When BiSc16In15O48 in R3 is calculated with G0W0 with spin-orbit coupling, the computed energy gap is 4.1 eV.
We ran DFT (r2SCAN) on rhombohedral AlMn2Pd4Sn in No. 166 and found that its maximum atomic magnetic moment μ_max is 4.11 Bohr magnetons, its μ_0M_s is 0.84 T, its magnitude of the spin polarisation of the Fermi-level density of states is 2 % and its FM stabilisation energy against the most favourable competing order is 15 meV per magnetic atom.
When orthorhombic Pr2Pt3 in No. 64 is calculated with DFT (r2SCAN) (remark: 4f moments left out), the magnetic moment is 0.0 Bohr magnetons per atom.
We ran DFT (r2SCAN) on the (20-25) rhombohedral CuLa2Rh3 surface in No. 166 (remark: perhaps lowered by a distortion) and found that its surface energy per unit area is 1.3 J/m².
We ran r2SCAN+rVV10 on cubic AsIn27P26 in No. 216 and found that its modulus of rigidity (G) is 34 GPa and its Young's modulus of elasticity is 87 GPa.
When a neutral S vacancy (V(S)) in monoclinic AsS3Sb in No. 14 is calculated with r2SCAN+rVV10, the vacancy-induced change in total magnetic moment is 0.00 Bohr magnetons.
We ran DFT (r2SCAN) on the (211) surface of Gd2Zr2O7 in Fd-3m and found that its surface energy per unit area is 1.6 J/m².
When tetragonal Cu2Hf2In in No. 136 is calculated with DFT (r2SCAN), the density ρ is 11.50 g/cm3, the energy relative to competing phases is -69 meV per atom, the energy of cohesion is 4.87 eV/atom and the density of states at the Fermi level is 0.64 per eV per atom.
We ran r2SCAN+D4 on trigonal AsCl2Er2 in No. 164 and found that its volume per atom is 25 Å^3/atom.
We ran r2SCAN+rVV10 on the (1 1 2) orthorhombic CaGa4Pt surface in No. 63 and found that its surface energy per unit area is 1.1 J/m².
When the (20-1) surface of Ca3AuSn3 in C2/m is calculated with DFT (r2SCAN), the surface energy per unit area is 0.5 J/m².
We ran DFT (r2SCAN) on tetragonal Al4Co5Si in No. 123 and found that its density ρ is 6.42 g/cm3, its energy relative to competing phases is 15 meV per atom, its energy of cohesion is 4.79 eV/atom and its density of states at the Fermi level is 0.31 per eV per atom.
When orthorhombic CaO2Pb in No. 59 is calculated with hybrid DFT (HSE06), the computed energy gap is 1.5 eV.
When Sc in an interstitial position (Sc(i)) in orthorhombic In2Mo3O12 is calculated with DFT (r2SCAN) (remark: with one In atom pushed out of its site), the relaxation volume of one Sc interstitial is 11.9 Å³.
When rhombohedral O3Sc2 in No. 148 is calculated with DFT (r2SCAN), the magnetic moment is 0.0 Bohr magnetons per atom.
We ran the study of a defect (r2SCAN+rVV10, against HSE06's band edges) on Zn in an interstitial position (Zn(i)) in trigonal Bi3STe2 in No. 164 and found that its defect formation enthalpy at mid-gap EF under the growth conditions most favourable to the defect is 0.99 eV and its interstitial E_f at EF = Eg/2 (elemental chemical potential) is -0.20 eV.
When rhombohedral AlSSi in No. 166 is calculated with hybrid DFT (HSE06), the computed minimum direct energy gap is 2.14 eV, the density ρ is 2.09 g/cm3 and the energy relative to competing phases is 3 meV per atom.
When LaAg(CO3)2 in Pmc21 is calculated with r2SCAN+rVV10, the magnetic moment is 0.0 Bohr magnetons per atom.
When wurtzite ZnO in P63mc is calculated with r2SCAN, harmonic, the frequency of the lowest-lying optic mode at the Brillouin-zone centre (r²SCAN, imaginary taken as negative) is 92 cm⁻¹, the highest Γ-point phonon frequency without LO-TO splitting (r2SCAN) is 544 cm⁻¹, the r2SCAN minimum phonon frequency ω_min over cell-doubling modes (< 0 if imaginary) is 69 cm⁻¹, the largest-magnitude imaginary frequency in the r2SCAN phonon spectrum (shown as negative, 0 if none) is 0 cm⁻¹, the maximum phonon wavenumber at the r2SCAN level is 566 cm⁻¹ and the ⟨ωph⟩ (r2SCAN) is 318 cm⁻¹. In experiments on it, the highest zone-centre phonon is 551.7 cm⁻¹ (single crystal, 10 K, inelastic neutron scattering).
When orthorhombic B2Mo2Ni is calculated with DFT (r2SCAN), the elongation of the crystal's equilibrium form is 1.01, the equilibrium morphology flatness is 1.05, the percentage area of the main crystallographic form in the equilibrium habit is 48 %, the area-weighted mean surface energy from the Wulff construction is 3.23 J/m², the energy of formation of a 5 nm nanocrystal is -0.244 eV/atom and the sphericity of the equilibrium crystal shape is 0.95.
When orthorhombic K2MnO4 in No. 62 is calculated with r2SCAN+U, the computed minimum direct energy gap is 0.27 eV.
We ran DFT (r2SCAN) on monoclinic Cu2Te3Ti in No. 12 and found that its volume per atom is 24 Å^3/atom. In the lab, it shows a volume of 22.98 Å³/atom (diffraction).
We ran DFT (r2SCAN) on the (20-1) surface of Zr9C4O2 in C2/m and found that its surface energy per unit area is 1.5 J/m².
We ran DFT (r2SCAN) on tetragonal Ag3GaLa4 in No. 123 (species: CH4 H2) and found that its exothermicity of the CH4 uptake reaction is 3.31 eV per molecule, its first-step gravimetric CH4 capacity is 0.90 %, its exothermicity of the H2 uptake reaction is 2.04 eV per molecule and its first-step gravimetric H2 capacity is 0.32 %.
We ran DFT (r2SCAN) on the (0001) rhombohedral In6O12W surface in No. 148 and found that its semi-local DFT electron affinity (EA) is 4.59 eV and its semilocal ionization energy is 7.30 eV.
We ran DFT (r2SCAN) on a neutral O vacancy in CdNi2TeO6 in R3 (O-rich) and found that its defect formation enthalpy ΔHf is 2.9 eV.
We ran hybrid DFT (HSE06) on triclinic MoNb2O8 in No. 1 and found that its computed energy gap is 3.3 eV.
We ran DFT (r2SCAN) on a dilute Fe solute in Ti4C3 in C2/m and found that its Fe solution enthalpy is 1.79 eV, its enthalpy of solution of Fe at saturation is 1.97 eV and its change in crystal volume on incorporating a single iron impurity is 9.1 Å³.
When cubic OSr in No. 221 is calculated with r2SCAN+rVV10, the volume per atom is 15 Å^3/atom. As measured, OSr (Fm-3m) has a volume of 17.19 Å³/atom (298 K, diffraction).
When Sc2GeTe4 in C2/m is calculated with DFT (r2SCAN), the density ρ is 5.33 g/cm3, the energy relative to competing phases is 49 meV per atom and the energy of cohesion is 4.00 eV/atom.
We ran DFT (r2SCAN) on orthorhombic Ge3Zr2 in No. 71 and found that its density ρ is 7.07 g/cm3, its energy relative to competing phases is 67 meV per atom, its energy of cohesion is 5.26 eV/atom and its density of states at the Fermi level is 0.16 per eV per atom.
When rhombohedral Li2Pt3Si in No. 166 is calculated with DFT (r2SCAN), the volume per atom is 15 Å^3/atom.